First-principles data

Formula  Space group  Case  measured  Theory  Remark  Calculated energy band gap [eV]
Ca  -  (110)-oriented film, t ≈ 14 Å, outermost Ca atoms replaced with Ba  -  DFT (PBEsol)  -  0.00
InGa2Al2P5  Pm  -  -  PBE+D3(BJ)  -  1.37
orthorhombic Pd1 Pt1 Si2  Pmc2_1  (010)-oriented surface, 6.1 Å thick layer  -  DFT-LDA  -  0.00
tetragonal Ir1 Ru1 Si2  P4/mmm  (110)-oriented surface, 10.5 Å thick layer  -  DFT (r2SCAN)  -  0.00
InAl2AsSb2  Cm  (010) surface, 4.4 Å film  -  DFT (r2SCAN)  -  1.73
brookite (TiO2)  -  (010)-oriented surface, 4.6 Å thick layer  bulk TiO2 (brookite, Pbca): band gap = 3.1 eV  DFT (PBE)  -  3.35
rhombohedral S3 Sb1 Tl3  R3m  -  band gap = 1.8 eV  HSE06@PBE  -  2.10
monoclinic Mo1 Re1 Se4  Cm  -  -  DFT (r2SCAN)  -  0.00
B20 RhGe  P213  -  band gap = 0 eV (metallic, no gap)  DFT-LDA  -  0.00
HfPtS4  P2/m  -  -  r2SCAN+D3(BJ)  doubtful: the cell's symmetry or starting geometry may have kept it from a lower structure  0.98
monoclinic Ge1 N4 Si2  P2_1/m  (100)-oriented surface, 13.5 Å thick layer  -  hybrid DFT (HSE06)  -  2.12
tetragonal Al1 Bi1 Ga1 In1 Sb4  I-4  (100)-oriented surface, 15.9 Å thick layer  -  DFT (PBEsol)  doubtful: the gap is so narrow that the bands may be crossed or inverted  0.02
hexagonal In  P6_3/mmc  -  In (I4/mmm): band gap = 0 eV (a metal, no gap)  r2SCAN+rVV10  -  0.00
ordered In0.5Ga0.5Te0.75Se0.25  -  atomically thin sheet  -  DFT (r2SCAN)  -  1.85
orthorhombic Nb1 S4 Ti1  Pmn2_1  -  -  DFT (PBEsol)  -  0.00
monoclinic Ga3 In3 Se4 Te2  Cm  -  -  revTPSS  -  0.54
orthorhombic La1 Nb1 O1 Pb2 S5  Pmm2  -  -  DFT (PBEsol)  -  0.82
tetragonal Li1 P1 S4 Zn1  I-4  (100)-oriented surface, 8.6 Å thick layer  bulk Li1 P1 S4 Zn1 (I-4): optical gap = 3.38 eV (at an unstated temperature)  HSE06@PBE  -  3.85
orthorhombic Si2 Sr1 Zn2  Imm2  (010)-oriented surface, 4.4 Å thick layer  -  DFT (PBE)  -  0.00
Cu3Sn  P63/mmc  (0001) surface, 4.2 Å film  bulk Cu3Sn (Cmcm): band gap = 0 eV (metallic, no gap)  r2SCAN+SOC  -  0.00
orthorhombic C3 Nb1 Ta1 V1  Imm2  (010)-oriented surface, 4.4 Å thick layer  -  DFT (PBEsol)  -  0.00
monoclinic Al1 As3 Ga2 In3 P3  Cm  (010)-oriented surface, 12.2 Å thick layer  -  r2SCAN+D3(BJ)  -  1.29
Na2GeS3  Cmc21  -  -  DFT (PBEsol)  -  2.32
C  Fd-3m  (111) surface, 18.5 Å film, hydrogen-capped  bulk C (diamond, Fd-3m): band gap = 5.47 eV (300 K)  DFT-LDA  -  2.69
beta-Si3N4  P63/m  (0001) surface, 4.4 Å film  bulk Si3N4 (amorphous): band gap = 5.0 eV (298 K)  hybrid DFT (HSE06)  -  2.40
GeSiO4  C2221  (110) surface, 10.0 Å film  -  DFT (PBEsol)  -  3.74
monoclinic O4 Ti1 V1  Pc  -  -  DFT (PBEsol)  -  0.00
chalcopyrite MgSiN2  I-42d  (110) surface, 6.5 Å film  bulk MgSiN2 (Pna21): band gap = 5.6 eV (X-ray emission and absorption)  HSE06@PBE  -  3.57
rhombohedral S2 Sb2 Sn1 Te2  R3m  atomically thin sheet, 2-layer  -  DFT (r2SCAN)  -  0.18
hcp Co  P63/mmc  (0001) surface, 10.1 Å film  bulk Co (P63/mmc): band gap = 0 eV (a metal, no gap)  PW91  -  0.00
trigonal Al2 Ga1 In3 N6  P31m  -  -  PBE+D3(BJ)  -  0.82
Li3SbSe3  R-3  -  -  DFT (PBE)  -  1.70